Simulation summary

| formula | space group | system | theory | result | experiment |
|---|---|---|---|---|---|
| GaAl3N4 | P3m1 | -1.2% [0001] uniaxial strain | DD-r²SCANH | computed minimum direct band gap 5.603 eV | Al0.75Ga0.25N (alloy, wurtzite, P63mc): band gap 5.25 eV (film, 300 K, deep-UV photoluminescence) |
| beta-disodium disulfide | - | ε_biax = +3% in the (0001) plane | PBE0@PBE | computed minimum direct band gap 3.200 eV | - |
| RbGaAsH | P3m1 | - | DD-r²SCANH | computed minimum direct band gap 1.930 eV | - |
| CoPSe | P213 | - | PBEsol | computed minimum direct band gap 1.134 eV | - |
| ZrS2 (zirconium disulphide) | R-3m | - | LDA | computed minimum direct band gap 1.278 eV | - |
| MgCu2GeTe4 | I-42m | ε_biax = +4.5% in the (001) plane | HSE06 | computed minimum direct band gap 0.752 eV; strain energy per atom 19.17 meV/atom; mean biaxial stress (tension positive) 2.389 GPa | - |
| AlFBrI | R3m | - | DD-PBE0 | computed minimum direct band gap 2.560 eV | - |
| Al2S2ClBr | Cm | - | HSE06+D3 | computed minimum direct band gap 4.463 eV | - |
| rhombohedral potassium metaniobate | R3m | +4.5% [11-20] uniaxial strain | HSE06 | computed minimum direct band gap 4.749 eV | - |
| Rb3InP2 | Ibam | using the K3InP2 cell parameters | HSE06 | computed minimum direct band gap 1.620 eV | - |
| O | Cmcm | at 1.5 GPa | HSE06+D3 | computed minimum direct band gap 2.151 eV | - |
| La3NbO7 | Cmcm | - | SCAN+rVV10 | computed minimum direct band gap 3.476 eV | - |